Calculated properties

hexagonal SbTaP2I2 in P-6m2, at a pressure of 1.5 GPa by LDA → mean atomic volume 25.0 A^3/atom
PtGe in P2$_1$3 by PW91 → mean atomic volume 16.8 A^3/atom [experiment: PtGe (Pnma): volume 16.08 Å³/atom (diffraction)]